Calculated properties

## gold bismuth hydride (AuBiH4) (space group Cmmm, no. 65), at 4.5 GPa
r²SCAN+D3(BJ) results
remark: doubtful: the k-mesh, or the interpolation on it, may be too coarse
DOS within ~0.2 eV of EF: 0.199 states/eV per atom

## inverse spinel Mg2SnO4 (space group Imma, no. 74)
rigid-ion Morse (force field) results
volume: 11.6 A^3/atom

## Pd2Ni2GeSi3 (space group Pm, no. 6), -3.6% biaxial strain in the (010) plane
GGA-PBE results
DOS within ~0.2 eV of EF: 0.267 states/eV per atom
mean in-plane stress σ∥ (positive = tensile): -4.659 GPa

## zinc manganese telluride (ZnMn2Te4) (space group Fd-3m, no. 227), +0.75% biaxial strain in the (111) plane
CHGNet 0.3.0 (machine-learned potential) results
volume: 27.9 A^3/atom

## bismuth scandium oxide (BiScO3) (space group I4/mcm, no. 140)
GGA-PBE results
volume: 13.3 A^3/atom
measured: BiScO3 (C2): volume 13.73 Å³/atom (diffraction)

## B3N2P (space group Imm2)
GFN1-xTB (tight binding) results
Hill shear modulus: 230.3 GPa
Young's modulus (Voigt–Reuss–Hill average): 538.7 GPa

## AlBP2 (space group Pmm2)
optB86b-vdW results
electron band mass: 0.44 m₀

## ordered In0.5Sc0.5N (space group P3m1, no. 156)
PET-MAD-S 1.6 (machine-learned potential) results
volume: 15.0 A^3/atom

## AgBiNH (space group R3m, no. 160)
vdW-DF results
electron band mass: 0.31 m₀

## BiGe2SbSe5 (space group P3m1, no. 156)
rev-vdW-DF2 results
enthalpy of formation: -0.29 eV atom⁻¹

## lead zirconium titanium oxide (Pb2ZrTiO6) (space group Pmm2, no. 25), +4.5% biaxial strain in the (001) plane, other dimensions held
r²SCAN results
remark: doubtful: the cells may differ in a second way, such as a distortion that only some of them made, so their differences needn't come from the stated change
orientationally averaged effective hole mass (harmonic average): 0.667 m₀

## Au2S (space group Cmcm)
GGA-PBE results
volume: 26.0 A^3/atom
measured: Au2S (Pn-3m): volume 21.09 Å³/atom (diffraction)